Simulation summary

## Li2Co3TaO8 (lithium cobalt tantalum oxide) (space group R-3m), +2% [0001] uniaxial strain
DFT (PBE) results
electron band mass: 1.65 m0

## PdCo3GeSi3 (space group R3), +2% biaxial strain in the (0001) plane
DFT (PBE) results
cell volume per atom: 12.4 Å^3/atom

## CsCl-type AgZn
optB88-vdW results
cell volume per atom: 16.4 Å^3/atom
lab value: volume 15.72 Å³/atom (diffraction)

## GeMo2Si5Ta (space group Cm)
MACE-MPA-0 (machine-learned potential) results
lowest optical-branch frequency at the BZ center (negative for an imaginary mode): 144.4 cm^-1

## ordered Ga0.2Al0.8P (space group Imm2)
PET-OMat-S+D3(BJ) (machine-learned potential) results
cell volume per atom: 20.2 Å^3/atom

## barium manganese trioxide (space group R3m), (0001) in-plane biaxial strain of +3%
optB88-vdW results
calculated E_gap: 1.35 eV

## InAl3AsP3 (space group Cm)
r2SCAN meta-GGA results
mass density: 3.390 g/cm^3
mean nearest-neighbour distance: 2.394 angstrom
a: 13.20 angstrom
lattice constant b: 3.976 angstrom
c-axis lattice parameter: 6.889 angstrom
angle β between the conventional lattice vectors a and c: 100.0 °

## InC (indium carbide) (space group Fm-3m)
DFT (PBEsol) results
mass density: 7.777 g/cm^3
mean nearest-neighbour distance: 2.383 angstrom
a: 4.767 angstrom
⟨d_NN⟩ (In site, 6-fold coordination): 2.383 angstrom

## Ba3Zr2SnO9 (space group Cmmm)
rigid-ion Morse (force field) results
remark: without LO-TO splitting
ω_max(Γ): 855 cm^-1

## Zr2Ta5C7 (zirconium tantalum carbide) (space group C2/m)
DFT (PBEsol) results
incompressibility: 312 GPa

## Sc2Sb2SeSTe4 (space group Imm2)
DFT (PBEsol) results
remark: doubtful
density of states within about 0.2 eV of the Fermi energy: 0.446 states/eV per atom

## GeN4Si2 (space group R3m), +1.2% [1-100] uniaxial strain
DFT (PBE) results
cell volume per atom: 9.2 Å^3/atom

## Be12Co intermetallic (space group I4/mmm)
DFT-LDA results
density of states within about 0.4 eV of the Fermi energy: 0.164 states/eV per atom

## wurtzite AlN (space group P63mc), -0.8% biaxial strain in the (0001) plane
AM05 results
remark: without LO-TO splitting
ω_max(Γ): 725 cm^-1
lab value: AlN (F-43m): highest zone-centre phonon 646 cm⁻¹ (film, infrared spectroscopic ellipsometry)

## Cd3Se2SnTe2 (space group P4mm)
DFT-LDA results
cell volume per atom: 25.2 Å^3/atom

## ordered Sn0.5Ge0.5Bi2Te4, nanosheet
HSE06@PBE results
calculated direct gap E_g,dir: 0.805 eV

## 2H-gold
DFT (PBE) results
density of states within about 0.2 eV of the Fermi energy: 0.304 states/eV per atom
average Fermi velocity: 12.97 10⁵ m/s

## LiNbS3 (lithium niobium sulfide) (space group R-3), -0.75% [1-100] uniaxial strain
DFT (PBEsol) results
average Poisson strain: 0.210 %

## K2PtC2 (potassium platinum carbide) (space group P-3m1)
TPSS results
cell volume per atom: 24.6 Å^3/atom

## ordered Ga0.25Al0.75N (space group P-4m2), at 5 GPa
PBEsol+D3 results
cell volume per atom: 10.5 Å^3/atom

## AlWCo4 (space group F-43m)
PET-OMat-S (machine-learned potential) results
cell volume per atom: 11.8 Å^3/atom

## N2O3Zr3 (space group Cmcm), (001) in-plane biaxial strain of +1.2%
DFT (PBE) results
cell volume per atom: 14.8 Å^3/atom

## ReMoS4, sheet, +1.6% uniaxial strain in its plane, at right angles to a shortest lattice vector, other dimensions held
DFT (PBEsol) results
mean nearest-neighbour distance: 2.380 angstrom
thickness t measured between outermost atomic centres: 3.272 angstrom
smallest first-neighbour distance of molybdenum: 2.388 angstrom
longest Mo bond length in the first coordination shell: 2.454 angstrom

## ordered BaZr0.5Ti0.5O3 (space group Pmm2), (001) in-plane biaxial strain of -3%
DFT (PBEsol) results
remark: doubtful
harmonic mean of the directional hole effective masses: 1.317 m0
strain-induced change in total energy: 26.94 meV per atom